First-principles data

1. rutile ZnF2 (space group P42/mnm), (110) surface, 13.3 Å film: HSE06@PBE ionisation energy 10.25 eV
2. B1 AgCl(110), 11.9 Å slab: DFT-HSE06 calculated bandgap 2.56 eV; vs experiment: bulk AgCl (Fm-3m): band gap = 3.2 eV (indirect)
3. rock-salt NiO: DFT-PBEsol (remark: not the ground state; doubtful) largest local spin magnetic moment μ_spin 0.415 μ_B; vs experiment: ordered moment = 1.77 μB (rocksalt (cubic), antiferromagnetic, for Ni)
4. Be2Li (space group No. 227), Va_Be[0] center, cell size N_atoms = 48: DFT-PBE DOS within ~0.4 eV of E_F 0.271 states/eV per atom
5. InGa2PAs2 (space group P3m1), (11-20) surface, 6.1 Å film: DFT-HSE06 E_vac − E_CBM 4.55 eV
6. 4H-SiC: DFT-HSE06 calculated E_g (direct) 4.404 eV; vs experiment: SiC (3C, F-43m): smallest direct gap = 6.0 eV (298 K)
7. NaZnAs (space group No. 129), Va_As[0] center, cell size N_atoms = 24: mBJ (remark: doubtful: the moment doesn't fit the electron count, so bands are partly filled on this k-mesh) calculated widest gap in the density of states around E_F 0.451 eV, calculated E_LUMO − E_HOMO 0.000 eV
8. InBi (space group P4/nmm), (100) surface, 14.9 Å film: MS2 (remark: doubtful: it includes the strain energy of another functional's geometry) surface formation energy 0.55 J/m2
9. Ca4P2O(100) (space group No. 139), 4.5 Å slab: DFT-PBEsol ionisation energy 3.08 eV
10. Pt2GeSi(010) (space group No. 11), 5.5 Å slab: DFT (LDA) DOS within ~0.2 eV of E_F 0.472 states/eV per atom
11. Cr3Si-type Mo3Os, Fe_Os center, substituted fraction x = 1/8: DFT-PBEsol DOS within ~0.4 eV of E_F 0.957 states/eV per atom, spin polarization P close to the Fermi level 1.62 %, total magnetic moment per cell 2.111 μ_B, largest local spin magnetic moment μ_spin 1.892 μ_B
12. TiHf2NbO8 (space group No. 12): AM05 total magnetic moment per atom 0.02 μB/atom
13. CoNiBr4 (space group No. 12), 2D form, layer count 2: HSEsol calculated bandgap 2.56 eV
14. Si2CGe(11-20) (space group No. 156), 3.4 Å slab: DFT (LDA) E_vac − E_CBM 4.38 eV
15. AgCoO2(11-20) (space group No. 166), 4.3 Å slab: DFT-r2SCAN ionisation energy 4.83 eV
16. PbHfO3(001) (space group No. 62), 11.6 Å slab: DFT (LDA) (remark: doubtful: it includes the strain energy of another functional's geometry) surface formation energy 1.50 J/m2